First-principles data

NbZrGe₂ in P-6m2, at 5 GPa | GGA-PBEsol | volume per atom 18 Å³ per atom
chalcopyrite AlAgSe₂ | r²SCAN | volume per atom 25 Å³ per atom; vs expt.: volume 23.83 Å³/atom (diffraction)